AlRh (C2/m), in the AlCu lattice / SG4 / density of states within about 0.2 eV of the Fermi level 0.519 states/eV per atom
B2 TiCo (Pm-3m) / LDA (remark: doubtful) / shear modulus (Hill average) 39.28 GPa / Young's modulus (Hill average) 111.0 GPa / elastic constant C11 240.4 GPa / elastic constant C12 201.0 GPa / elastic constant C44 62.15 GPa / Poisson's ratio (Hill average) 0.414 [measured: shear modulus 54 GPa, Young's modulus 143 GPa, C11 203 GPa (rectangular parallelepiped resonance), C12 129 GPa (rectangular parallelepiped resonance), C44 68 GPa (rectangular parallelepiped resonance)]